{"formula": "NiCu2Al3", "sg": "P4/mmm", "xc": "GGA-PBEsol", "volume [Å3/atom]": 12}
{"formula": "VWCS", "sg": "R3m", "xc": "r2SCAN meta-GGA", "volume [Å3/atom]": 12}
{"formula": "magnesium germanium nitride", "sg": "R-3m", "xc": "GGA-PBEsol", "volume [Å3/atom]": 9}
{"formula": "LiIO3", "sg": "P63", "xc": "GGA-PBEsol", "bulk modulus B [GPa]": 39, "experiment": "bulk modulus = 39.2 GPa (powder)"}
{"formula": "rocksalt zinc oxide", "xc": "DFT-LDA", "volume [Å3/atom]": 9, "experiment": "ZnO (P63mc): volume = 11.80 Å³/atom (diffraction)"}
{"formula": "Na3As-type sodium antimonide", "case": "+2% (0001) biaxial strain", "xc": "PBE0@PBE", "calculated lowest direct bandgap [eV]": 1.521, "experiment": "unstrained Na3Sb (α, P63/mmc): band gap = 1.1 eV"}
{"formula": "zinc-blende GaP", "sg": "F-43m", "case": "-0.8% biaxial strain in the (001) plane", "xc": "GGA-PBE", "volume [Å3/atom]": 21, "experiment": "unstrained GaP (F-43m): volume = 20.24 Å³/atom (diffraction)"}
{"formula": "2H-silicon carbide", "xc": "GGA-PBEsol", "remark": "without LO-TO splitting", "maximum zone-center phonon frequency (no LO-TO splitting) [cm-1]": 827, "experiment": "SiC (3-layer polytype, F-43m): highest zone-centre phonon = 795 cm⁻¹ (Raman)"}
{"formula": "Zr2Ni", "sg": "I4/mcm", "case": "+1.2% [100] uniaxial strain", "xc": "GGA-PBEsol", "density of electronic states g(E) within roughly 0.2 eV on either side of the Fermi level [states/eV per atom]": 1.027, "direction-averaged Drude plasma frequency [eV]": 3.381, "orientationally averaged ρλ figure of merit [10⁻¹⁶ Ω m²]": 12.31, "ΔE vs. the undeformed cell [meV per atom]": 0.682, "tension-positive uniaxial stress [GPa]": 0.954}
{"formula": "cubic cadmium fluoride", "case": "+0.75% (001) biaxial strain", "xc": "GGA-PBE", "ΔE vs. the undeformed cell [meV per atom]": 0.571, "mean in-plane stress (negative in compression) [GPa]": 1.299}
{"formula": "AgNi2Sn", "sg": "Fm-3m", "xc": "GGA-PBEsol", "elastic stiffness constant C44 [GPa]": 83.57, "Poisson's ratio (Voigt–Reuss–Hill average)": 0.400}
{"formula": "InGa3Sb4", "sg": "P-4m2", "xc": "HSE06 hybrid DFT", "calculated lowest direct bandgap [eV]": 0.479, "experiment": "Ga0.75In0.25Sb (alloy, F-43m): band gap = 0.5 eV (polycrystal, 300 K, electrical and optical)"}